DFT results

crystal  space group  system  lab value  method  remark  result
Be2CsBO3F2  R32, #155  -  volume 13.58 Å³/atom (293 K, diffraction)  MACE-MPA-0 (machine-learned potential)  -  mean atomic volume 14.5 Å³/atom
Fe8NbHf3  P3m1, #156  -0.8% uniaxial strain along [0001]  -  LAK  -  calculated Eg 0.00 eV
Ga2Ca  Fd-3m, #227  -  -  PBEsol  without LO-TO splitting  highest-frequency Γ mode without LO–TO splitting 227 cm⁻¹
SnO2 (tin dioxide)  P4_2/nmc, #137  -  SnO2 (phase not stated): band gap 3.5 eV (before swift heavy ion irradiation)  revPBE  -  calculated Eg 0.75 eV
Zn2MgO3  P3m1, #156  -  -  rigid-ion Morse (force field)  without LO-TO splitting  highest-frequency Γ mode without LO–TO splitting 694 cm⁻¹
thortveitite-type manganese pyrophosphate  -  +0.5% biaxial strain in the (100) plane  -  PBE  -  magnetic moment per atom 0.91 μB/atom
HfSiO4 (hafnium silicate)  Cmmm, #65  -  -  GW (G0W0@PBE)  -  calculated Eg (direct) 3.665 eV
PtCoRuTa  P4mm, #99  -  -  MS2  -  DOS within ~0.2 eV of EF 0.866 states/eV per atom; average band velocity magnitude at EF 2.133 10⁵ m/s; spin polarization near the Fermi level -46.56 %
BiLi6KO6  R-3m, #166  -  -  HSE06@PBE  -  calculated Eg 2.99 eV
ordered Ge0.9375Si0.0625  Pm, #6  -3% uniaxial strain along [010]  -  MACE-MPA-0 (machine-learned potential)  -  mean atomic volume 22.9 Å³/atom
HfPtSi  Pnma  +1.5% biaxial strain in the (001) plane  -  PBEsol  -  distance from platinum to the furthest atom in its first coordination sphere 3.084 Å; strain component in the direction normal to (001) -1.019 %
Ru2Mg  Fd-3m, #227  -  -  SevenNet-0 (machine-learned potential)  -  lowest zone-centre optic mode frequency (negative when imaginary) 59.91 cm⁻¹
YHfN2  P4/mmm  -  -  PET-OMat-S (machine-learned potential)  without LO-TO splitting  highest-frequency Γ mode without LO–TO splitting 534 cm⁻¹
Pd2B  I4/mcm, #140  -  Pd2B (orthorhombic, Pnnm): density 9.93 g/cm³ (theoretical density)  PBEsol  -  mass per unit volume 10.76 g/cm³; mean NN distance 2.314 Å; a 5.358 Å; c-axis lattice parameter 4.811 Å; average nearest-neighbor distance at the 15-coordinate Pd site 2.708 Å
ordered Sn0.5Ge2.5N4  R-3m, #166  -  -  PBE  -  mean atomic volume 10.8 Å³/atom
Al2CuNi  P4/mmm, #123  +1% biaxial strain in the (100) plane  -  MACE-MPA-0 (machine-learned potential)  -  E_strained − E_unstrained 0.927 meV per atom; average in-plane stress (tensile positive) 1.204 GPa